First-principles data

(101̄0)-oriented w-aluminum nitride surface, film thickness 13.5 Å by PBE → surface energy 2.13 J/m2
Mo [Im-3m], In substituting for Mo, 1 in 32 by r2SCAN → density of states within about 0.4 eV of the Fermi level 0.562 states/eV per atom
monoclinic Ga₆AlInP₈ [No. 6] by PBE → density 3.900 g/cm³, mean distance to the nearest neighbour 2.388 Å, lattice constant a 6.808 Å, lattice constant b 3.931 Å, lattice constant c 13.05 Å, β of the conventional cell 100.0 °
InGaN2 [P3m1], (11-20) surface, 10.1 Å film by HSE06@PBE → electron affinity 4.45 eV
monoclinic ZrWAl₆ [No. 12], neutral antisite Zr on the Al sublattice (next to 8 Al, 3 W and 1 Zr), biaxially strained by +1% in the (001) plane (tetragonal {101}), cell of 24 atoms, relative to the elemental phases by MACE-MPA-0 (machine-learned potential) → defect formation energy 1.21 eV
trigonal SnCSi [No. 156], neutral C vacancy (next to 1 Si), vs. pure elements, 24 atoms/cell by PBEsol → defect formation energy 0.27 eV
HfTa2C3 [Immm] by PET-OMAD-S (machine-learned potential) → volume 11.3 Å³/atom
orthorhombic ZrTiNbN₃ [No. 44] by PET-OMAD-S (machine-learned potential) → shear modulus (Hill average) 133.4 GPa, Young's modulus (Hill average) 342.2 GPa
(010)-oriented orthorhombic CoPtSi₂ surface [No. 26], film thickness 17.7 Å by PBEsol → density of states within about 0.2 eV of the Fermi level 0.293 states/eV per atom
(010)-oriented monoclinic AlInGa₄P₄As₂ surface [No. 8], film thickness 5.9 Å by r2SCAN → ionization energy 5.47 eV
(112̄0)-oriented trigonal In₃P₂As surface [No. 156], film thickness 4.2 Å by HSE06 → ionization energy 5.64 eV
ZrTi2SnS8 [C2/m] by GFN1-xTB (tight binding) (remark: doubtful: it relaxed to a cell whose proportions differ from the given one's by over 8%) → density of states within about 0.4 eV of the Fermi level 0.401 states/eV per atom
MnNiTe2 [P-3m1], (10-10) surface, 10.4 Å film by MS2 (remark: doubtful) → calculated band gap 0.00 eV
trigonal GaAl₂PAs₂ [No. 156], neutral As vacancy (next to 3 Al and 1 Ga), biaxial ε_∥ = +1.5%, (0001) plane in the ordered lattice's basis, cell size 24 atoms by HSE06 (remark: doubtful) → calculated widest gap near the Fermi level 0.770 eV, net spin moment of the cell 0.500 μB, largest spin moment on one atom 0.039 μB
cubic Ag₃Zn [No. 221], neutral antisite Zn on the Ag sublattice, 32-atom supercell by revPBE+D3(BJ) → density of states within about 0.4 eV of the Fermi level 0.274 states/eV per atom
W3MoS7Se [P3m1] by PBE+D3(BJ) → lattice constant a 3.167 Å, lattice constant c 24.39 Å
tetragonal CdPb₃O₄ [No. 99], nanosheet, 1 ML by PET-MAD-S 1.6+D3(BJ) (machine-learned potential) → cleavage energy 0.43 J/m2
orthorhombic La₂YNbO₇ [No. 40] by r2SCAN → mean distance from Y to its 7 nearest neighbours 2.365 Å
cubic ordered Si₀.₃₇₅Ge₀.₆₂₅ [No. 215] by PET-MAD-S 1.6 (machine-learned potential) → bulk modulus 75 GPa
(0001)-oriented 4H-germanium surface, H-terminated 19.7 Å slab by HSE06 → calculated band gap 0.78 eV
Co2Pd [Immm], Ni substituting for Co, 25% Ni by PBEsol → density of states within about 0.4 eV of the Fermi level 1.014 states/eV per atom, spin polarisation near the Fermi level -69.31 %, net spin moment of the cell 6.816 μB, largest spin moment on one atom 1.926 μB
tetragonal CuSnO₂ [No. 99], nanosheet, 1 ML by PBE+D3(BJ) (remark: doubtful) → density of states within about 0.2 eV of the Fermi level 0.259 states/eV per atom
Zr6NiTe2 [P-62m], Hf substituting for Zr (14-fold site), 16.7% Hf by LDA (remark: doubtful) → mean distance from the doped site to its 2 nearest neighbours 2.535 Å
ilmenite-type NaNbO3 [R-3] by LDA (remark: doubtful: it includes the strain energy of another functional's geometry) → energy of formation -2.85 eV/atom; vs observed: NaNbO3 (rhombic, Pbcm): formation enthalpy = -1325 kJ/mol (298 K)
(112̄0)-oriented rhombohedral ordered Zr₀.₅Ti₀.₅C surface [No. 166], film thickness 4.8 Å by LDA → work function 3.55 eV
Zr₂Zn, slab model of the (100) surface, about 8 Å thick, with gold in place of the outermost zinc by WC → density of states within about 0.2 eV of the Fermi level 1.162 states/eV per atom
monoclinic KFeSe₂ [No. 5], neutral Fe vacancy, 32-atom supercell by r2SCAN → mean outward shift of the defect site's first shell of neighbours -0.144 Å, largest shift of a host atom 0.695 Å
(010)-oriented monoclinic Al₃InP₂Sb₂ surface [No. 8], film thickness 4.2 Å by PET-OMat-S+D3(BJ) (machine-learned potential) → surface energy 0.69 J/m2
(010)-oriented orthorhombic Ta₂NbCN₂ surface [No. 38], film thickness 18.5 Å by PBEsol → work function 4.33 eV
trigonal InGa₃Te₂S₂ [No. 156] by r2SCAN → calculated widest gap near the Fermi level 0.246 eV, calculated gap between filled and empty levels 0.246 eV
(010)-oriented orthorhombic Ta₃CN₂ surface [No. 40], film thickness 4.5 Å by PBE → work function 4.69 eV
monoclinic indium monoselenide [No. 12], nanosheet, 3-layer slab by HSE06@PBE → electron affinity 3.90 eV; vs observed: InSe (layered, R3m): electron affinity = 4.45 eV (few layers)